DFT results

PET-MAD-S 1.6 (machine-learned potential) gives InGaAl2Sb4 in P-4m2, #115 (remark: without LO-TO splitting) a highest zone-center phonon frequency of 322 cm-1.
PBEsol predicts that ScRhPd2 in P4/mmm, #123 (remark: without LO-TO splitting) has a highest zone-center phonon frequency of 233 cm-1.
r2SCAN gives Bi2WO6 in Aea2, #41 (P = 8 GPa) (remark: without LO-TO splitting) a highest zone-center phonon frequency of 1045 cm-1. As measured, Bi2WO6 (orthorhombic Aurivillius, Pca21) at ambient pressure has a highest zone-centre phonon of 816 cm⁻¹ (powder, 300 K, Raman).
PBEsol gives ScAg3As2O8 in C2/m, #12 (remark: without LO-TO splitting) a highest zone-center phonon frequency of 819 cm-1.